DFT results

| crystal | space group | system | method | remark | result | experiment |
|---|---|---|---|---|---|---|
| CsAuBr₂Cl | Cm | - | DFT-PBEsol | - | calculated minimum direct band gap 0.334 eV | - |
| ordered SnS₁.₅Se₀.₅ | - | ultrathin sheet, keeping the Mo₂S₃Se lattice | DFT-PBEsol | doubtful | work function Φ 5.2 eV | - |
| In4Ga2P3As3 | Cm | - | PBE+D3(BJ) | - | atomic volume 25 Å³/atom | - |
| ordered InP₀.₂₅As₀.₇₅ | Pmm2 | - | PET-OMat-S (machine-learned potential) | - | atomic volume 29 Å³/atom | - |
| Ti2Al3C4 | P63/mmc | - | DFT-PBE | - | atomic volume 11 Å³/atom | - |
| Hf₂Ti₂CN₃ | Pmm2 | ε_biax = +1.5% in the (010) plane | DFT-PBE | - | calculated band gap 0.0 eV | - |
| MoGa | P4/mmm | under 3 GPa | r²SCAN+rVV10 | - | calculated band gap 0.0 eV | - |
| Cr | Fm-3m | - | TPSS | - | atomic volume 11 Å³/atom | volume 12.46 Å³/atom (diffraction) |
| W2MoO9 | P-3m1 | - | PET-OMat-S (machine-learned potential) | - | Hill-averaged shear modulus GH 131.8 GPa; Young's modulus (Voigt–Reuss–Hill average) 326.9 GPa; elastic stiffness constant C11 388.7 GPa; elastic stiffness constant C12 92.88 GPa; elastic stiffness constant C13 153.5 GPa; elastic stiffness constant C33 311.8 GPa | - |
| CrO | P4₂/mmc | ε_biax = +0.8% in the (001) plane | SCAN | - | orientationally averaged effective hole mass (harmonic average) 1.365 m_e; max. atomic spin moment ms 3.361 μB; strain energy 0.612 meV/atom; avg. in-plane stress (+ = tension) 1.435 GPa | - |
| Co8Ge5Si3 | R3 | at 3 GPa | DFT-PBE | - | volume strain εV -1.599 % | - |
| ordered Hg₀.₅Cd₀.₅Te | R3m | - | optB88-vdW | doubtful | density of states N(E) averaged over approximately EF ± 0.2 eV 0.069 states/eV per atom | - |
| FeSi₂ | Fmmm | keeping the FeGe₂ lattice | DFT-PBE | - | density of states N(E) averaged over approximately EF ± 0.4 eV 0.369 states/eV per atom; max. atomic spin moment ms 1.466 μB | - |
| ZrSnTe₄ | - | ultrathin sheet, in-plane εxx = εyy = +1.6% | DFT (LDA) | doubtful | density of states N(E) averaged over approximately EF ± 0.2 eV 0.349 states/eV per atom | - |
| CuSbTe₂ | R3̄m | - | DFT-r2SCAN | - | crystal density 7.136 g/cm3; mean nearest-neighbour distance 2.889 angstrom; a-axis length 4.171 angstrom; cell length c 20.41 angstrom; avg. NN distance at the Sb site (6 neighbors) 3.083 angstrom | - |
| ZnSnN₂ | R3m | - | PBE+D3(BJ) | - | atomic volume 14 Å³/atom | - |